1. BaSnN2C2S2Cl2 [Pm], -0.8% biaxial strain in the (001) plane: PBEsol lattice parameter a 5.732 Å, lattice constant b 4.307 Å, unit cell dimension c 8.751 Å, ρ_calc 3.463 g/cm3, mean nearest-neighbour (NN) spacing 1.897 Å, minimum distance from Sn to its nearest neighbors 2.568 Å
2. monoclinic BaPI [Cc]: PBEsol lattice parameter a 9.984 Å, lattice constant b 4.933 Å, unit cell dimension c 9.412 Å, ρ_calc 4.689 g/cm3, mean nearest-neighbour (NN) spacing 2.851 Å, conventional unit-cell parameter β 115.6 degrees
3. tetragonal Nb₃Zr₂C₂N₃ [I4mm]: PBE lattice parameter a 3.192 Å, unit cell dimension c 22.77 Å, ρ_calc 7.549 g/cm3, mean nearest-neighbour (NN) spacing 2.224 Å, minimum distance from C to its nearest neighbors 2.183 Å, distance from C to its farthest first-shell neighbor 2.336 Å
4. CdCl2 [R-3m]: PBE+D3(BJ) lattice parameter a 3.864 Å, unit cell dimension c 17.57 Å, ρ_calc 4.021 g/cm3, mean nearest-neighbour (NN) spacing 2.657 Å, minimum distance from Cd to its nearest neighbors 2.657 Å, distance from Cd to its farthest first-shell neighbor 2.657 Å [expt.: a = 3.854, c = 17.46 Å (hexagonal), density 4.08 g/cm³]
5. SnGeSi2O8 [P3m1]: PBEsol lattice parameter a 5.484 Å, unit cell dimension c 9.394 Å, ρ_calc 2.549 g/cm3, mean nearest-neighbour (NN) spacing 1.669 Å
6. tetragonal Al₂GaAs₃ [I4̄m2], +1% axial strain in the [001] direction: PBEsol lattice parameter a 4.003 Å, unit cell dimension c 17.18 Å, ρ_calc 4.205 g/cm3, mean nearest-neighbour (NN) spacing 2.460 Å, minimum distance from Al to its nearest neighbors 2.460 Å, distance from Al to its farthest first-shell neighbor 2.462 Å
7. orthorhombic ordered Ba₀.₅Sr₀.₅Hf₀.₅Ti₀.₅O₃ [Pmmm], +0.5% (001) biaxial strain: PBE lattice parameter a 4.130 Å, lattice constant b 5.793 Å, unit cell dimension c 5.749 Å, ρ_calc 6.608 g/cm3, mean nearest-neighbour (NN) spacing 2.186 Å, minimum distance from Hf to its nearest neighbors 2.065 Å
8. W3Ag [P2/m]: PBE lattice parameter a 5.354 Å, lattice constant b 4.501 Å, unit cell dimension c 5.606 Å, ρ_calc 16.64 g/cm3, mean nearest-neighbour (NN) spacing 2.681 Å, conventional unit-cell parameter β 103.1 degrees
9. monoclinic HfGeSi₂O₈ [C2]: PBEsol (remark: doubtful) lattice parameter a 7.427 Å, lattice constant b 7.392 Å, unit cell dimension c 7.346 Å, average Hf-site bond length (4 nearest neighbors) 1.943 Å
10. monoclinic ordered Hf₁.₅Zr₁.₅N₂ [Cm], +1% axial strain in the [001] direction: PBEsol lattice parameter a 15.59 Å, lattice constant b 3.204 Å, unit cell dimension c 5.617 Å, ρ_calc 10.31 g/cm3, mean nearest-neighbour (NN) spacing 2.256 Å, minimum distance from Zr to its nearest neighbors 2.273 Å
11. monoclinic In₇P₆As [Cm]: PBEsol lattice parameter a 18.19 Å, lattice constant b 4.180 Å, unit cell dimension c 10.23 Å, ρ_calc 4.900 g/cm3, mean nearest-neighbour (NN) spacing 2.550 Å, conventional unit-cell parameter β 112.0 degrees
12. tetragonal Mo₂N, +1% (110) biaxial strain: PBE lattice parameter a 4.257 Å, unit cell dimension c 8.096 Å, ρ_calc 9.324 g/cm3, mean nearest-neighbour (NN) spacing 2.103 Å, minimum distance from Mo to its nearest neighbors 2.103 Å, distance from Mo to its farthest first-shell neighbor 2.130 Å [expt.: unstrained Mo2N (I41/amd): a = 4.2, c = 8 Å (diffraction); unstrained Mo2N (β, tetragonal, I41/amd): density 9.3 g/cm³]
13. Ni3Al4 [C2/m], -1% uniaxial strain along [001]: PBE lattice parameter a 11.50 Å, lattice constant b 3.893 Å, unit cell dimension c 4.752 Å, ρ_calc 4.654 g/cm3, mean nearest-neighbour (NN) spacing 2.413 Å, minimum distance from Ni to its nearest neighbors 2.406 Å
14. hexagonal ordered InGa₀.₅Al₀.₅S₃ [P6̄m2], at 2 GPa: PBE lattice parameter a 3.973 Å, unit cell dimension c 15.34 Å, ρ_calc 4.106 g/cm3, mean nearest-neighbour (NN) spacing 2.441 Å, minimum distance from In to its nearest neighbors 2.662 Å, distance from In to its farthest first-shell neighbor 2.668 Å
15. tetragonal SnTiSr₂O₆ [I4/m], -0.75% axial strain in the [001] direction: PBEsol lattice parameter a 5.598 Å, unit cell dimension c 7.969 Å, ρ_calc 5.823 g/cm3, mean nearest-neighbour (NN) spacing 2.087 Å, minimum distance from Ti to its nearest neighbors 1.942 Å, distance from Ti to its farthest first-shell neighbor 1.957 Å
16. monoclinic Si₈GeCSn₆ [Cm], +0.8% axial strain in the [001] direction: PBE lattice parameter a 14.23 Å, lattice constant b 8.225 Å, unit cell dimension c 8.101 Å, ρ_calc 4.340 g/cm3, mean nearest-neighbour (NN) spacing 2.369 Å, minimum distance from C to its nearest neighbors 2.010 Å